First-principles data

LDA predicts that the (010) face of ordered Ge0.5Si0.5O2 (Cmmm) (t_film = 12.3 Å) has a calculated E_g (direct) of 2.287 eV.
PBE0@PBE gives the (110) surface of zinc-blende GaP (F-43m) (7.8 Å film) a calculated E_g (direct) of 3.236 eV. Experiment gives bulk GaP (F-43m) a smallest direct gap of 2.74 eV.
PBEsol predicts that a (001) film of ZnWO4 (about 7 Å thick, with S for the outermost O) has a calculated E_g (direct) of 1.873 eV.
r²SCAN predicts that a 2D form of WSSe (P-3m1) (4-layer slab) has a calculated E_g (direct) of 1.859 eV. When WSSe (alloy, P63/mmc) is measured, the optical gap is 1.77 eV (1 layer, micro-photoluminescence peak).
PBE0@PBE predicts that a 2D form of CdI2-type GeI2 (1-layer slab) has a calculated E_g (direct) of 3.984 eV. As measured, bulk GeI2 (P-3m1) has a band gap of 2.59 eV (optical measurement).
LDA gives the (11-20) surface of wurtzite SiGe (P63mc) (7.8 Å film, hydrogen-capped) a calculated E_g (direct) of 2.047 eV.
vdW-DF-cx predicts that the (11-20) face of ordered Ga0.8Al0.2P (R3m) (t_film = 5.8 Å) has a calculated E_g (direct) of 0.507 eV.
PBEsol predicts that the (111) face of Li2O (Fm-3m) (t_film = 16.0 Å) has a calculated E_g (direct) of 2.982 eV.